formula & symmetry & case & method & result & lab value \\
\hline
defect chalcopyrite zinc selenogallate & - & (001) biaxial strain, ε = -1% & HSE06@PBE & calculated Eg^dir 2.414 eV & unstrained ZnGa2Se4 (defect chalcopyrite, I-4): band gap 2.2 eV (298 K, approximate) \\
delta′-niobium(III) nitride & No. 194 & (0001) biaxial strain, ε = -1% & PET-OMat-S (machine-learned potential) & mean atomic volume 10.8 Å3/atom & unstrained NbN (P63/mmc): volume 10.55 Å³/atom (diffraction) \\